Simulation summary

crystal; space group; case; functional; remark; result; experiment
InGaAlSb3; P3m1; -; LDA; doubtful; "second-order elastic constant C44 25.17 GPa; ν_VRH 0.289; Vickers hardness HV from an empirical formula 3.853 GPa; aggregate compressional wave velocity VP 4.017 km/s; transverse sound velocity vt of the polycrystalline aggregate 2.188 km/s; θD from elastic constants 234.0 K"; -
ReO3-type WO3; -; -; PET-OMAD-S (machine-learned potential); -; total energy with respect to the P21/c structure 21.46 meV atom⁻¹; -
CoNi2Cu2; R3m; +1.5% biaxial strain in the (0001) plane, other dimensions held; EAM (force field); -; "E_strained − E_unstrained 5.268 meV atom⁻¹; mean in-plane normal stress in the tension-positive convention 4.770 GPa"; -
GeSiO4; Ima2; -; rigid-ion Morse (force field); -; cell volume per atom 21.2 Å³ per atom; -
In2Ga2AlN5; R3m; -; PET-OMat-S (machine-learned potential); -; cell volume per atom 10.8 Å³ per atom; -
InTe; -; sheet; MACE-MPA-0 (machine-learned potential); -; mean 2D Young's modulus 38.70 N/m; -
hexagonal Sc2AgSiN4; P-6m2, No. 187; -; PBEsol; doubtful; average DOS within approximately ±0.2 eV of the Fermi level 0.166 states/eV per atom; -
hexagonal VC; P-6m2, No. 187; under biaxial strain of +2% in the (0001) plane, other dimensions fixed; WC; without LO-TO splitting; top zone-centre optical mode 491 1/cm; -
paratellurite (TeO2); -; under biaxial strain of +0.8% in the (001) plane; PBE; -; "lattice parameter a 5.016 angstrom; c-axis lattice parameter 7.611 angstrom; mass per unit volume 5.537 g/cm³; average nearest-neighbor distance ⟨dNN⟩ 1.911 angstrom; min. O–1NN distance 1.911 angstrom; longest O bond length in the first coordination shell 1.911 angstrom"; "unstrained TeO2 (P41212): density 5.9 g/cm³; unstrained TeO2 (α (paratellurite), P41212): a = 4.812, c = 7.616 Å (Guinier X-ray powder diffraction)"
cubic ordered Si0.5Sn0.375Ge0.125; P-43m, No. 215; -; PBEsol; -; E_form 0.13 eV per atom; -
rhombohedral SnGe4SeTe4; R3m, No. 160; ε_[0001] = +1.5%, uniaxial; PBEsol; -; "E_strained − E_unstrained 0.750 meV atom⁻¹; applied uniaxial stress (σ > 0 for tension) 0.644 GPa"; -
trigonal ordered Mg0.5Zn0.5O; P3m1, No. 156; ε_[11-20] = -1.5%, uniaxial; PBE0; -; theoretical band gap Eg 4.19 eV; Mg0.5Zn0.5O (alloy, P63mc): band gap 4.5 eV (film)
rhombohedral InGaAl2P4; R3m, No. 160; ε_[0001] = +1.5%, uniaxial; LDA; -; electron effective mass 0.32 m0; -
monoclinic Hf6TaSi7; C2/m, No. 12; -; PBE; -; E_form -0.49 eV per atom; -
hexagonal YSc; P-6m2, No. 187; under biaxial strain of -1.2% in the (0001) plane; PBE; -; cell volume per atom 28.2 Å³ per atom; -
hexagonal LiScS2; P-6m2, No. 187; -; PBEsol; -; E_form -1.64 eV per atom; -